Formula; Space group; System; Theory; Remark; Result; expt.
Zn₅S₃Te₂; C2, #5; -; SevenNet-0 (machine-learned potential); -; B0 57 GPa; -
magnesium zinc oxide (MgZnO₂); -; thin film exposing the (110) face, parent-cubic {100} orientation, thickness of about 8 Å, with replacement of the outermost zinc by iron; DFT (PBEsol); -; "DOS within ~0.2 eV of EF 0.420 states/eV per atom; spin polarization ratio near the Fermi energy -85.59 %; maximum local spin moment 3.361 Bohr magnetons"; -
MnFeNi; P3m1; -; DFT (PBEsol); -; DOS within ~0.4 eV of EF 1.381 states/eV per atom; -
cubic BaRuO₃; -; -; DFT (PBEsol); -; "unit cell dimension a 3.989 Å; ρ 7.492 g/cm^3; avg. NN distance rNN 2.160 Å; Ru–neighbour distance averaged over the 6 closest atoms 1.995 Å"; a = 4.006 Å (powder X-ray diffraction)
ruthenium vanadium oxide (RuVO₄); Cmmm, #65; (100) face, 9.8 Å thick film; DFT (PBE); -; workfunction 5.34 eV; -
Cd₂MgZnS₃Te; Pm, #6; point defect Tl_Cd (next to 3 S and 1 Te), 1 in every 8 substituted; DFT-LDA; doubtful: it includes the strain energy of another functional's geometry; substitutional energy 1.40 eV; -
barium iodide (BaI₂); P31m, #157; neutral point defect V_Ba (site 2 of 2), 27-atom host supercell, Ba-rich regime; MACE-MPA-0 (machine-learned potential); -; formation energy E_f 5.59 eV; -
hafnium oxide (HfO₂); P3̄m1, #164; two-dimensional crystal, N = 2 layers; SevenNet-l3i5+D3(BJ) (machine-learned potential); -; cleavage energy 0.38 J/m^2; -
Sn₂GeSe₆; P3̄m1, #164; point defect Nb_Sn, 1 in every 8 substituted; r2SCAN+D3(BJ); -; substitutional energy -1.04 eV; -
lithium magnesium nitride (LiMgN); -; thin film exposing the (101) face, thickness ≈ 12 Å; HSE06 hybrid DFT; -; electron affinity 1.75 eV; -
lithium silver fluoride (LiAgF₂); P3m1, #156; -; DFT-LDA; -; "calculated largest gap near EF 1.560 eV; calculated energy gap between occupied and unoccupied states 1.560 eV"; -
CrAlO₂Cl₂; Pmm2, #25; -; r2SCAN+rVV10; -; "calculated largest gap near EF 1.884 eV; calculated energy gap between occupied and unoccupied states 1.884 eV"; -